* Mg16Hf16PN31 in Fmm2: r2SCANh total magnetic moment per atom 0.0 Bohr magnetons per atom
* Zn2Ga2S5 in C2, no. 5: r2SCAN meta-GGA D_calc 3.82 g/cm³, E_compound − E_competing phases 19 meV/atom, atomization energy per atom 3.49 eV atom⁻¹
* TiAs2O7 in P2_1/c, no. 14, neutral O-site vacancy, O-rich: r2SCAN meta-GGA E_f 1.9 eV
* Co2ZrO6 in Pbcn, no. 60: HSE06 hybrid DFT calculated minimum direct band gap 1.10 eV
* RhTi3V4S14 in P1, no. 1: r2SCAN meta-GGA calculated bandgap 0.0 eV
* K3AuO2 in P4_12_12, no. 92: r2SCAN meta-GGA total magnetic moment per atom 0.0 Bohr magnetons per atom
* NiAs-type BaO in P6_3/mmc, no. 194, (20-23)-oriented surface: r2SCAN+rVV10 γ_surf 0.8 J/m²
* Li2Pd2In in R-3m, no. 166: r2SCAN+rVV10 D_calc 7.35 g/cm³, E_compound − E_competing phases 40 meV/atom, atomization energy per atom 3.44 eV atom⁻¹, electronic DOS g(E_F) 0.35 per eV per atom
* CsAlSb4Si2Se12 in P-42c, no. 112: HSE06 hybrid DFT calculated minimum direct band gap 2.44 eV, calculated band gap with SOC 2.36 eV
* SnNbS2 in P63/mmc: r2SCAN meta-GGA D_calc 5.42 g/cm³, E_compound − E_competing phases 0 meV/atom, atomization energy per atom 4.89 eV atom⁻¹, electronic DOS g(E_F) 0.28 per eV per atom [experiment: density = 5.51 g/cm³ (X-ray density, X-ray powder diffraction)]
* Ca4Bi4UO13 in P4/m, no. 83: r2SCAN+rVV10 shear modulus of elasticity 11 GPa, Young's modulus E 31 GPa
* Ti5W7O20(PO4)8 in P-1, no. 2: r2SCAN+U ΔH_f -2.5 eV atom⁻¹
* Ta3RhGe2C in P3m1, no. 156: r2SCAN meta-GGA V/N 15 Å³ per atom
* Ni2CuZn in P4/mmm: r2SCAN meta-GGA (remark: the magnetic order is undecided) total magnetic moment per atom 0.0 Bohr magnetons per atom
* RbCuHfSeS2 in Cmcm, no. 63: an optimally tuned hybrid (PBE-based) short-range HFX fraction α_SR (tuned) 31.4 %, position variance ⟨r²⟩ − ⟨r⟩² of the tuning Wannier function 2.68 Å²
* KCoGa5 in Cmcm: r2SCAN+rVV10 V/N 21 Å³ per atom
* MnBr3 in Fddd, no. 70, (1 1 1)-oriented surface: r2SCAN meta-GGA r2SCAN-calculated energy of nondissociative adsorption of H2O -0.66 eV
* LaAlF6 in R-3, no. 148: HSE06 hybrid DFT calculated minimum direct band gap 8.98 eV
* GaTiO3F in P42/m: r2SCAN meta-GGA total magnetic moment per atom 0.0 Bohr magnetons per atom
* PdBi3 in I4/mmm, no. 139, (0 0 1)-oriented surface, sites: 1: RPA, on RPBE's structures (remark: relaxed again to a volume 11% larger than its try's) E_ads(O) from the RPA 1.39 eV, RPA adsorption energy of OH 0.61 eV, E_ads(O) − E_ads(OH) (RPA) 0.78 eV
* NaCa3Al9Te16 in P1, no. 1: HSE06 hybrid DFT calculated bandgap 2.0 eV
* W6PoSe5S6 in C2/m, no. 12: r2SCAN+D4 V/N 20 Å³ per atom
* PtBi in Pmma: optB86b-vdW V/N 23 Å³ per atom [experiment: PtBi (P63/mmc): volume = 22.13 Å³/atom (diffraction)]
* ordered TlGaSe1.5S0.5 in C2/c, no. 15: DD-r2SCANH with spin-orbit coupling E_g^dir − E_g (DD-r2SCANH) 0.08 eV
* CaGeN2 in Pca2_1, no. 29: HSE06 hybrid DFT total magnetic moment per atom 0.0 Bohr magnetons per atom
* Ni8OSe15 in Cm, no. 8: r2SCAN meta-GGA shear modulus of elasticity 46 GPa, Young's modulus E 115 GPa
* ordered Ge0.75Si0.25O2 in P3_121, no. 152: r2SCAN meta-GGA ΔH_f -2.1 eV atom⁻¹
* Ca2CuAlO3S in P4/nmm, no. 129, gap: HSE06, wavelength: 589, thickness: 500: r2SCAN with independent particles and HSE06's gap, at 589 nm real part of the refractive index at 589 nm (provided the direct gap exceeds the photon energy) 2.21, birefringence at 589 nm (if below the direct band gap) 0.040
* W4B3 in C2/m, (20-1) surface: r2SCAN meta-GGA work function Φ 4.7 eV
* Mg8Ni7Ru2Rh7In8 in P-4m2, no. 115: r2SCAN meta-GGA D_calc 8.41 g/cm³, E_compound − E_competing phases 35 meV/atom, atomization energy per atom 3.96 eV atom⁻¹, electronic DOS g(E_F) 0.33 per eV per atom
* Ba2AcZr3AsO8 in P4/nmm, no. 129: r2SCAN meta-GGA V/N 17 Å³ per atom
* Sr23SiO24 in Cm, no. 8, (0 0 1)-oriented surface: r2SCAN meta-GGA (remark: may be polar) γ_surf 0.6 J/m²